Calculated properties

CrMoO₆ (#85) | r²SCAN (remark: doubtful: it relaxed to a cell whose proportions differ from the given one's by over 8%) | volume 13.2 Å^3/atom
tetragonal stannous oxide, under biaxial strain of -0.75% in the (001) plane | PBE+D3 | volume 18.4 Å^3/atom [expt.: unstrained SnO (P4/nmm): volume = 18.13 Å³/atom (296 K, diffraction)]